DFT results

We ran an optimally tuned hybrid with spin-orbit coupling on zinc-blende GaAs and found that its theoretical bandgap is 1.35 eV. Experimentally, it has a band gap of 1.43 eV (bulk).
We ran r2SCAN on a neutral Ga vacancy in Sc6Ru7Ga16 (Fm-3m) and found that its total magnetic moment difference (cell with one vacancy minus perfect cell) is 0.00 μB.
We ran r2SCAN on AgGe2As3 (Cc) and found that its cell volume per atom is 23.9 Å^3/atom.
We ran r2SCANh on Be8Cd8Ge16BiP31 (P1) and found that its net magnetization is 0.00 Bohr magnetons per atom.
When BiP5 (P-1) is calculated with the study of doping limits (r2SCAN+rVV10, against HSE06's band edges), the p-type doping limit relative to the valence band maximum is -1.17 eV.
When CaCu4Al8 (I4/mmm) is calculated with r2SCAN+rVV10, the net magnetization is 0.00 Bohr magnetons per atom.
We ran r2SCAN on the (110) facet of Zr4HO (I41md) and found that its workfunction is 3.96 eV.
When AuIn31Te16Se32 (Cm) is calculated with r2SCAN+rVV10, the net magnetization is 0.00 Bohr magnetons per atom.
We ran r2SCAN on Sc31SbO32(O2)16 (Cm) and found that its cell volume per atom is 10.6 Å^3/atom.
We ran the study of adsorption in HSE06 (starting from r2SCAN's structures) on the (110) facet of Ho3GaO6 (Cmc21) (remark: at this coverage) and found that its hybrid-DFT (HSE06) adsorption energy for *H is 1.12 eV.
We ran r2SCAN on LiCuIn4 (I422) and found that its shear modulus is 15 GPa and its elastic modulus (E) is 42 GPa.
When CaF2-type NiSi2 is calculated with r2SCAN, the ρ_calc is 4.89 g/cm3, the ΔE vs. competing phases is -30 meV per atom, the cohesive energy is 5.01 eV per atom and the total DOS at the Fermi energy is 0.27 per eV per atom. As measured, NiSi2 (Fm-3m) has a density of 4.83 g/cm³ (cubic, 298 K).
We ran r2SCAN on Ta2Nb4C5 (C2/m) and found that its formation enthalpy is -0.72 eV per atom.
When the (310) facet of Dy2InGe2 (P4/mbm) is calculated with r2SCAN, the E_surf is 0.91 J/m2.
We ran r2SCAN on Sc2Si3 (P-1) (remark: another defect is cheaper) and found that its minimum anti-site pair energy is 2.40 eV.
We ran r2SCAN on GaSe2 (P-1) and found that its formation enthalpy is -0.50 eV per atom.
When CuNbO3F (P-1) is calculated with PBEsol with ACBN0's U's, the average ACBN0 Hubbard U on the p orbitals of the most electronegative anion is 0.80 eV.
We ran r2SCAN on Ta2Cu (P4/nmm) and found that its net magnetization is 0.00 Bohr magnetons per atom.
We ran r2SCAN on NbRh3Al2 (P4/mmm) and found that its ρ_calc is 9.00 g/cm3, its ΔE vs. competing phases is -6 meV per atom, its cohesive energy is 5.95 eV per atom and its total DOS at the Fermi energy is 0.31 per eV per atom.
We ran r2SCAN on the (0001) facet of δ1-MoN and found that its workfunction is 5.80 eV. When MoN (phase not stated) is measured, the work function is 5.33 eV (capacitor top electrode material).
We ran r2SCAN+U+rVV10 on WMo7Br16Cl8 (Cm) and found that its cell volume per atom is 28.6 Å^3/atom.
We ran r2SCAN on GdPtAl2 (Cmcm) and found that its formation enthalpy is -1.03 eV per atom.
We ran r2SCAN on the (11-1) surface of Pb16Zn4Ti3GeNb8O48 (Cm) (remark: perhaps lowered by a distortion) and found that its E_surf is 1.32 J/m2.
We ran r2SCAN on the (110) facet of BiRhTe (P213) and found that its E_surf is 1.00 J/m2.
When hexagonal TaB2 is calculated with r2SCAN, the bulk modulus B is 317 GPa. In experiments on it, the bulk modulus is 336.3 GPa (AlB2-type hexagonal, powder, equation of state from high-pressure X-ray diffraction).
When Fe5Pt6Ge (Immm) is calculated with r2SCAN, the bulk modulus B is 211 GPa.
We ran HSE06 on CaZrO3 (Cmcm) and found that its theoretical minimum vertical gap between the valence and conduction bands is 5.21 eV.
When Hf4InC3 (P63/mmc) is calculated with r2SCAN, the formation enthalpy is -0.97 eV per atom.
When BiGa7(BF4)8 (I-42m) is calculated with r2SCAN, the formation enthalpy is -2.57 eV per atom.
We ran r2SCAN+rVV10 on CsSmZnTe3 (Cmcm) and found that its cell volume per atom is 36.4 Å^3/atom. As measured, it has a volume of 36.31 Å³/atom (153 K, diffraction).
We ran r2SCAN+rVV10 on In3GaBi4 (P-43m) and found that its formation enthalpy is 0.06 eV per atom.
We ran r2SCAN+rVV10 on wurtzite ZnSe and found that its cell volume per atom is 22.5 Å^3/atom. In the lab, it shows a volume of 22.39 Å³/atom (diffraction).